{"formula": "BaSr₂Zr₂PbO₉", "sg": "P3m1, trigonal", "xc": "r2SCAN", "volume per atom [Å3/atom]": 14.8}
{"formula": "Mo₂W₃Al", "sg": "Cm, monoclinic", "xc": "OFR2", "volume per atom [Å3/atom]": 15.5}
{"formula": "RbLi₂InCl₆", "sg": "R3̄, rhombohedral", "xc": "r2SCAN", "volume per atom [Å3/atom]": 28.0}
{"formula": "Co3Ga2Ge2", "sg": "Immm", "xc": "MACE-MPA-0 (machine-learned potential)", "volume per atom [Å3/atom]": 13.2}
{"formula": "ScIn2N3", "sg": "Immm", "xc": "HSE06", "volume per atom [Å3/atom]": 12.1}
{"formula": "Cs3RbSr4Sb4", "sg": "I4mm", "xc": "PET-OMAD-S (machine-learned potential)", "volume per atom [Å3/atom]": 45.7}
{"formula": "Re₃Fe₃AlGa", "sg": "Fmmm, orthorhombic", "xc": "r2SCAN", "volume per atom [Å3/atom]": 13.5}
{"formula": "BaYTeSeH", "sg": "Pmmm", "xc": "PET-OMAD-S (machine-learned potential)", "volume per atom [Å3/atom]": 28.1}
{"formula": "LiO2", "sg": "Pbca", "xc": "r2SCAN", "volume per atom [Å3/atom]": 9.3, "measured": "LiO2 (Fm-3m): volume 8.59 Å³/atom (diffraction)"}
{"formula": "BaSrNi2O6", "sg": "P-6m2", "xc": "r2SCAN", "volume per atom [Å3/atom]": 12.6}
{"formula": "IrCu", "sg": "Fddd, orthorhombic", "xc": "LDA", "volume per atom [Å3/atom]": 12.5}
{"formula": "VPt3S4Se4", "sg": "Pm", "xc": "r²SCAN+D3(BJ)", "volume per atom [Å3/atom]": 19.6}